r²SCAN-L gives HfTi2CN (Imm2) an average DOS within approximately ±0.4 eV of the Fermi level of 0.428 states/eV per atom and an enthalpy of mixing ΔH_mix from the Immm end members HfTi2N2 and HfTi2C2 of -24.08 meV/atom.
r²SCAN+D3(BJ)-ATM gives Mg4SnZnO6 (C2/m) a ΔE_f of -2.28 eV/atom.
optPBE-vdW gives InGa4PBi4 (R3m) a ΔE_f of 0.02 eV/atom.
DFT (r2SCAN) gives α-Sr2VO4 (I4/mmm) (+2% biaxial strain in the (001) plane) a volume per atom of 13.4 Å3/atom. Experimentally, unstrained Sr2VO4 (I4/mmm) has a volume of 13.22 Å³/atom (diffraction).
PBEsol+D3(BJ) gives Li4H2O2BrCl (Pm) (remark: doubtful) a harmonic mean of the directional hole effective masses of 0.626 m_e.
DFT (r2SCAN) gives In4AlN5 (R3m) a wavenumber of the lowest-lying optical phonon at the Brillouin zone centre (negative if imaginary) of 55.42 cm-1, a Tr(κ_L)/3 at 300 K of 47.28 W/(m K), a κ_ph(300 K) perpendicular to the c axis of 54.45 W/(m K) and a directionally averaged lattice thermal conductivity at 300 K without isotope scattering of 47.62 W/(m K).
SevenNet-0 (machine-learned potential) predicts that NbRhPtZn (I-4m2) has a Hill-averaged shear modulus G_H of 27.75 GPa, an E_Hill of 79.35 GPa, a single-crystal elastic constant C11 of 202.8 GPa, a single-crystal elastic constant C12 of 176.7 GPa, a single-crystal elastic constant C13 of 172.7 GPa and a single-crystal elastic constant C33 of 253.7 GPa.
hybrid DFT (HSE06) gives TiAl7 (P2/m) (remark: doubtful: it includes the strain energy of another functional's geometry) a ΔE_f of -0.13 eV/atom.
DFT (r2SCAN) gives In3AlSb2Te6 (C2/m) a Hill-averaged shear modulus G_H of 19.46 GPa, an E_Hill of 48.63 GPa, a maximum zone-centre phonon frequency ω_max of the modelled cell of 189.1 cm-1, an enthalpy of mixing ΔH_mix from the R-3m end members InSbTe2 and InAlTe2 of 11.51 meV/atom, a Poisson's ratio (Voigt–Reuss–Hill average) of 0.249 and a polycrystalline P-wave velocity of 3.077 km s⁻¹.
r²SCAN+SOC gives VPt2 (Cmcm) a ΔE_f of -0.53 eV/atom. When VPt2 (Immm) is measured, the formation enthalpy is -111.6 kJ/mol, or -0.3856 eV/atom (direct synthesis calorimetry at 1473 K).
PET-OMat-S (machine-learned potential) predicts that Sr2MnZnO2Se2 (Cm) has a bulk modulus B_0 of 55 GPa.
DFT (r2SCAN) predicts that HgTlAs3O6 (R3) has a m_e* of 0.93 m_e.